We ran PBEsol on Ni8Sn in I4/mmm (-3% biaxial strain in the (001) plane) and found that its min. optical phonon freq. at Γ (imag. as negative) is 135.0 cm⁻¹.
When Au2 In1 Ti1 in No. 225 is calculated with PBEsol, the mean atomic volume is 18 Å³/atom. As measured, it has a volume of 17.38 Å³/atom (diffraction).
We ran PBEsol on InTiPt6 in P4/mmm and found that its electron-phonon resistivity at 300 K is 25 μΩ cm.
We ran PET-MAD-S 1.6 (machine-learned potential) on Al6 As1 P3 Sb2 in No. 156 (+1% strain along [0001], no Poisson relaxation) and found that its E_strained − E_unstrained is 1.055 meV/atom and its longitudinal stress in uniaxial tension (+) or compression (−) is 1.425 GPa.
We ran r²SCAN on NbAsS in Immm (+3% uniaxial strain along [001], other dimensions held) (remark: without LO-TO splitting) and found that its highest Γ-point phonon frequency is 302 cm⁻¹.
When Br1 Cl5 Fr2 Mn2 in No. 38 (+2.4% strain along [100], no Poisson relaxation) is calculated with AM05+U (remark: not the ground state), the maximum atom-resolved spin moment is 4.616 Bohr magnetons.
We ran rSCAN on RbYS2 in R3m (remark: doubtful: it includes the strain energy of another functional's geometry) and found that its formation energy is -2.1 eV atom⁻¹.
When Si5 Sn1 in No. 119 is calculated with BEEF-vdW, the bulk modulus B is 76 GPa.
When molybdenum diphosphide (MoP2) in No. 36 is calculated with HSE06, the theoretical bandgap energy is 0.0 eV. Experimentally, it has a band gap of 0 eV (orthorhombic Cmc21, metallic, no gap).
When Co1 Ge1 Ta1 in No. 129 (+1.5% strain along [001], no Poisson relaxation) is calculated with r²SCAN, the average nearest-neighbour interatomic distance is 2.476 Å, the shortest Ta–X distance (X in the first shell) is 2.661 Å and the longest Ta bond length in the first coordination shell is 2.784 Å.
We ran HSE06 on Mg2Bi2O7 in C2/m and found that its formation energy is -1.3 eV atom⁻¹.
We ran BLYP on Hf3NbN4 in Pmmm and found that its formation energy is -1.5 eV atom⁻¹.
When Al1 In1 N2 in No. 160 (under biaxial strain of +1.6% in the (10-10) plane) is calculated with GW (G₀W₀@HSE06), the theoretical bandgap energy is 2.0 eV. Measurements on Al0.5In0.5N (alloy, wurtzite, P63mc) find an optical gap of 2.56 eV (film, sputtered on sapphire, degenerate n-type 10^20-10^21 cm-3, Burstein-Moss shifted).
When Bi1 Li1 Rb2 in No. 63 (under biaxial strain of -1% in the (001) plane) is calculated with PBEsol (remark: without LO-TO splitting), the highest Γ-point phonon frequency is 411 cm⁻¹.
When Ta1 W3 in No. 71 is calculated with LDA, the electronic density of states near the Fermi level (within about 0.2 eV) is 0.368 states/eV per atom and the average Fermi velocity is 8.121 10⁵ m/s.
When Cu2 Ga1 Y2 in No. 65 is calculated with HSE06 (remark: without LO-TO splitting), the highest Γ-point phonon frequency is 203 cm⁻¹.
When Ba1 Mg2 O3 in No. 71 is calculated with PET-OMat-S (machine-learned potential), the mean atomic volume is 14 Å³/atom.
We ran HSE06 on Ti1 V1 Zn4 in No. 216 (remark: not the ground state) and found that its formation energy is -0.2 eV atom⁻¹.
We ran r²SCAN on copper monoxide (CuO) in No. 131 (under biaxial strain of +3% in the (100) plane) (remark: without LO-TO splitting) and found that its highest Γ-point phonon frequency is 485 cm⁻¹. Experiment gives unstrained CuO (monoclinic (tenorite), C2/c) a highest zone-centre phonon of 625 cm⁻¹ (powder, 300 K, Raman spectroscopy).
When Al2 As1 Bi5 In4 in No. 156 (keeping the In4Al2AsSb5 lattice) is calculated with r²SCAN, the average nearest-neighbour interatomic distance is 2.705 Å and the average distance from the Bi site to its 4 nearest neighbors is 2.773 Å.
We ran HSE06 on V5Mg in Cmmm (on the lattice of V5Al) and found that its min. optical phonon freq. at Γ (imag. as negative) is 147.2 cm⁻¹.
We ran HSE06 on B4P2AsSb in Amm2 (at 5 GPa) and found that its theoretical bandgap energy is 1.3 eV.
We ran PBEsol on barium disulfide (BaS2) in No. 139 (remark: doubtful) and found that its lattice constant c is 9.034 Å.
We ran MACE-MPA-0 (machine-learned potential) on ZnSc2InN in P4/mmm and found that its min. optical phonon freq. at Γ (imag. as negative) is 53.55 cm⁻¹.
When Hf2 Se4 Ta1 Te2 in No. 156 (uniaxial [1-100] strain of -1%) is calculated with rVV10 (remark: without LO-TO splitting), the highest Γ-point phonon frequency is 220 cm⁻¹.
We ran HSE06 on Cu2 Ni1 Rh1 in No. 225 (remark: doubtful: it includes the strain energy of another functional's geometry) and found that its formation energy is 0.1 eV atom⁻¹.
When Zn3Al in P63/mmc is calculated with PET-OMat-S (machine-learned potential), the min. optical phonon freq. at Γ (imag. as negative) is 76.11 cm⁻¹.
When Ge1 O8 Sc4 in No. 12 is calculated with MACE-MPA-0 (machine-learned potential) (remark: without LO-TO splitting), the highest Γ-point phonon frequency is 666 cm⁻¹.
We ran HSE06 on SrMgSi4 in P6/mmm and found that its bulk modulus B is 56 GPa.
When Ga2 Mg1 S1 Se2 Te1 in No. 1 is calculated with LDA, the harmonic average of the effective mass of holes over crystal directions is 0.355 m₀ and the MgGa2Se3Te–MgGa2S3Te mixing energy (P1 endmembers as reference) is 3.970 meV/atom.
We ran r²SCAN on Ga4 In1 P2 Sb3 in No. 44 and found that its density ρ is 5.192 g/cm³, its average nearest-neighbour interatomic distance is 2.481 Å, its lattice parameter a is 4.189 Å, its cell parameter along the b axis is 21.04 Å, its lattice constant c is 5.956 Å and its mean interatomic distance between antimony and its 4 nearest neighbouring atoms is 2.659 Å.
We ran PBEsol on Au2ZrP2 in P-3m1 and found that its mean atomic volume is 18 Å³/atom.